Formula & Symmetry & Case & Method & Volume [Å³/atom] & observed \\
\hline
Y4Ge & P-421c & - & r2SCAN meta-GGA & 29.9 & - \\
Fe$_{11}$Co$_2$Pt$_3$ & Pm$\bar{3}$m & - & r2SCAN meta-GGA & 12.6 & - \\
NiMo$_2$O$_7$ & P$\bar{1}$ & - & r²SCAN+U+rVV10 & 11.8 & - \\
AgF$_2$ & Immm & - & r2SCAN meta-GGA & 14.0 & AgF2 (Pbca): volume 13.80 Å³/atom (diffraction) \\
LaGeSe3 & P21/c & no spin & r²SCAN+rVV10 & 26.6 & - \\
wurtzite GeSi & P6$_3$mc & - & r²SCAN+rVV10 & 21.1 & - \\
MnAu$_2$ & Cmcm & - & r²SCAN+rVV10 & 16.5 & - \\
Sc$_3$MoO$_6$ & Ia$\bar{3}$ & - & r²SCAN+U & 12.0 & - \\
FeS & P4/nmm & - & DFT (PBEsol) & 16.0 & volume 17.03 Å³/atom (298 K, diffraction) \\
MgTeO3 & R-3 & - & r2SCAN meta-GGA & 15.5 & - \\
Sr5O4 & Cmcm & - & r2SCAN meta-GGA & 21.9 & - \\
Co5Rh4Be3 & P4/mmm & - & r2SCAN meta-GGA & 11.1 & - \\
CrC$_3$O$_6$ & R$\bar{3}$c & - & r²SCAN+U+rVV10 & 13.2 & - \\
Sr$_3$LaScAs$_4$ & P2$_1$/m & - & r2SCAN meta-GGA & 30.2 & - \\
ZrRu$_2$O$_5$ & P2$_1$/c & - & r2SCAN meta-GGA & 11.2 & - \\
PdSn & P6$_3$/mmc & - & r2SCAN meta-GGA & 20.1 & PdSn (Pnma): volume 18.74 Å³/atom (diffraction) \\
GeSeS & Pmmn & - & r²SCAN+rVV10 & 23.9 & - \\
AgInS$_2$ & R$\bar{3}$m & - & r2SCAN meta-GGA & 19.9 & volume 19.76 Å³/atom (diffraction) \\
Ti$_2$Se$_5$ & P$\bar{1}$ & - & r²SCAN+rVV10 & 22.1 & - \\
Sr$_2$Pd$_2$O$_5$ & P2$_1$/m & - & r2SCAN meta-GGA & 13.4 & - \\
Lu3GaO6 & Ia-3 & - & r²SCAN+U & 12.9 & - \\
BaTa$_5$Ni$_3$ & Pbcm & - & r2SCAN meta-GGA & 19.7 & - \\
SbS$_2$ & C2/m & non-spin-polarized & r²SCAN+rVV10 & 25.2 & - \\
HfTi$_5$N$_4$ & C2/m & - & r2SCAN meta-GGA & 11.8 & - \\